{"formula": "MnSe (manganese selenide)", "sg": "R-3m", "xc": "LDA", "volume [Å³/atom]": 18, "expt.": "MnSe (P63mc): volume = 24.70 Å³/atom (diffraction)"}
{"formula": "In2Ru8TiSc5", "sg": "P2/m", "xc": "r²SCAN", "volume [Å³/atom]": 16}
{"formula": "Te2O3F2", "sg": "P-1", "case": "+3.6% uniaxial strain along [100]", "xc": "PET-OMAD-S+D3(BJ) (machine-learned potential)", "volume [Å³/atom]": 14}
{"formula": "VHfO4", "sg": "P-42_1m", "xc": "PBEsol", "volume [Å³/atom]": 11}